Computed values

r²SCAN gives HfAu3 (R-3m) a volume of 18.4 Å³ per atom. CHGNet 0.3.0 (machine-learned potential) predicts that Nb3N5 (Cmcm) has a volume of 13.3 Å³ per atom. CHGNet 0.3.0 (machine-learned potential) predicts that fluorite-type MgF2 (Fm-3m) has a volume of 10.4 Å³ per atom. Measurements on MgF2 (P42/mnm) find a volume of 10.88 Å³/atom (diffraction). PBE predicts that InGa3As2Sb2 (P3m1) (+2.4% biaxial strain in the (0001) plane) has a volume of 29.5 Å³ per atom. optB88-vdW predicts that ZrHfCl6 (P-31m) has a volume of 25.9 Å³ per atom. PET-OMat-S (machine-learned potential) predicts that HgMnSTe (P4/mmm) (at 1.5 GPa) has a volume of 23.3 Å³ per atom. LDA predicts that Cu2SbBr (P3m1) (at 0.5 GPa) has a volume of 22.3 Å³ per atom. PET-OMat-S (machine-learned potential) gives Rh3PtNi2Al6 (P4mm) (-0.75% biaxial strain in the (001) plane) a volume of 13.2 Å³ per atom. LDA predicts that CoNiSi2 (P4/mmm) (-2.4% biaxial strain in the (100) plane) has a volume of 10.4 Å³ per atom. PBEsol gives ZnSnS2 (Pmm2) a volume of 20.6 Å³ per atom. PBEsol gives Al3Ta3N8 (Pm) a volume of 13.2 Å³ per atom. PBE predicts that Nb2CoAlS2 (Pm) (-1.5% uniaxial strain along [100]) has a volume of 15.2 Å³ per atom. rev-vdW-DF2 predicts that MoSTe (R3m) has a volume of 21.2 Å³ per atom. optB88-vdW gives SiC (P3m1) a volume of 11.2 Å³ per atom. Experiment gives SiC (R3m) a volume of 10.36 Å³/atom (diffraction). rVV10 predicts that CO2 (I-42d) has a volume of 7.8 Å³ per atom. Experimentally, CO2 (Pa-3) has a volume of 14.82 Å³/atom (150 K, diffraction). rigid-ion Morse (force field) gives tetragonal BaTiO3 (P4mm) (+0.8% uniaxial strain along [001]) (remark: doubtful) a volume of 12.9 Å³ per atom. Experiment gives unstrained BaTiO3 (P4mm) a volume of 12.86 Å³/atom (diffraction).